| formula | space group | case | theory | remark | result | observed |
|---|---|---|---|---|---|---|
| zirconium tantalum niobium nitride (Zr2TaNbN4) | Pmm2 | Pb substituting for Nb (Pb_Nb), 1 out of 4 | r2SCAN meta-GGA | - | substitution energy 6.48 eV | - |
| W2S3Te | Pmn21 | sheet, 2 layers | DFT-LDA | doubtful | E_vac − E_VBM 5.92 eV | - |
| Si | - | - | GFN1-xTB (tight binding) | - | longitudinal sound speed in the polycrystalline material 8.320 km s⁻¹; polycrystalline transverse sound velocity 4.712 km s⁻¹; Debye temperature derived from elastic moduli 556.9 K | longitudinal speed of sound = 9.04 km/s, transverse speed of sound = 5.34 km/s, Debye temperature = 625 K (approximate value) |
| cadmium zinc sulfide (Cd2Zn3S5) | Cm | neutral missing Zn atom (v_Zn) (site 1 of 3), 30-atom supercell | PBEsol+D3(BJ) | doubtful: the moment doesn't fit the electron count, so bands are partly filled on this k-mesh | total spin moment per cell 1.556 Bohr magnetons; largest atomic spin magnetic moment 0.347 Bohr magnetons | - |
| tantalum germanide (TaGe2) | P3212 | As substituting for Ge (As_Ge), 1 out of 18 | GGA-PBEsol | - | electronic density of states near the Fermi level (within about 0.4 eV) 0.327 states/eV per atom | - |
| Sb2Se2Te | R-3m | neutral Te-on-Sb antisite defect (Te_Sb), +1% biaxial strain in the (0001) plane of the ordered structure, 35-atom supercell, referenced to the pure elements | PBE+D3(BJ) | - | defect formation energy 1.07 eV | - |
| Cd4STeSe2 | Pm | - | PET-OMat-S+D3(BJ) (machine-learned potential) | - | atomic volume 29.2 Å³/atom | - |
| bismuth bromide (BiBr3) | C2/m | 2D sheet, 2 monolayers | HSE06@PBE | - | computed E_gap 3.63 eV | - |
| chalcopyrite CuGaSe2(110) slab | - | 5.9 Å thick film | GGA-PBEsol | - | specific surface energy 0.41 J/m^2 | - |
| hafnium zirconium niobium oxide (HfZrNb2O8) | Pm | - | GGA-PBEsol | - | electronic density of states near the Fermi level (within about 0.4 eV) 0.419 states/eV per atom | - |
| Au(001) slab | - | 8.2 Å thick film | DFT-LDA | - | electronic density of states near the Fermi level (within about 0.2 eV) 0.285 states/eV per atom | - |
| rutile GeO2 | - | - | GGA-PBEsol | - | enthalpy of formation -1.76 eV atom⁻¹ | formation enthalpy = -580.1 kJ/mol (298.15 K) |
| Ba3Sr | Fm-3m | (110) surface, 13.7 Å film | rSCAN | - | work function 2.58 eV | - |
| In2Al2AsSb3 | Pm | P substituting for As (site 1 of 2), 1 in 4 | DFT-LDA | doubtful: it includes the strain energy of another functional's geometry | substitution energy 0.07 eV | - |
| Ag4In7Bi intermetallic | Amm2 | Cd substituting for In (Cd_In) (site 2 of 5), x_Cd = 3.57% | r2SCAN meta-GGA | doubtful | electronic density of states near the Fermi level (within about 0.4 eV) 0.333 states/eV per atom | - |
| In2PAs | P3m1 | - | DFT-LDA | - | computed HOMO-LUMO energy gap ΔEHL 0.000 eV | - |